DFT results

When CsCl-type TmCd is calculated with vdW-DF3-opt2, the E_form is -0.34 eV/atom.
We ran r2SCAN0 on cubic LiZnP (F4̄3m) and found that its E_form is -0.71 eV/atom.
As measured, CrBr3 (R-3) has a formation enthalpy of -432.6 kJ/mol (298.15 K). When CrBr3 (R-3) is calculated with BLYP (remark: it relaxed far from the starting structure), the E_form is -0.86 eV/atom.
We ran PBE0 on orthorhombic BaHgS₂ (Pmc2₁) and found that its E_form is -1.35 eV/atom.
Measurements on SbF3 (Ama2) find a formation enthalpy of -915.5 kJ/mol (orthorhombic, 298 K). When orthorhombic SbF₃ (Ama2) (geometry optimized at the r²SCAN+rVV10 level) is calculated with RPA, the E_form is -2.36 eV/atom.
We ran GGA-PBEsol on tetragonal Co₂B (I4/mcm) and found that its E_form is -0.31 eV/atom.
When KEuSiS4 (P21) is calculated with revPBE, the E_form is -1.25 eV/atom.
When TlAgTe2 (I-4m2) is measured, the formation enthalpy is -62.1 kJ/mol, or -0.1609 eV/atom (298 K, EMF). When tetragonal TlAgTe₂ (I4̄m2) is calculated with HSE06+D3, the E_form is -0.01 eV/atom.
In the lab, HfB2 (P6/mmm) shows a formation enthalpy of -336.1 kJ/mol (298 K). When AlB2-type HfB₂ is calculated with PBE0, the E_form is -1.09 eV/atom.
Measurements on ScPt3 (Pm-3m) find a formation enthalpy of -380 kJ/mol. We ran r2SCAN, corrected for spin-orbit coupling on Cu3Au-type ScPt₃ and found that its E_form is -1.09 eV/atom.
When orthorhombic BaHgSe₂ (Pmc2₁) is calculated with r2SCAN-L, the E_form is -1.29 eV/atom.
In the lab, ZrSi2 (Cmcm) shows a formation enthalpy of -159.5 kJ/mol (orthorhombic). When orthorhombic ZrSi₂ (Cmcm) is calculated with vdW-DF-cx, the E_form is -0.73 eV/atom.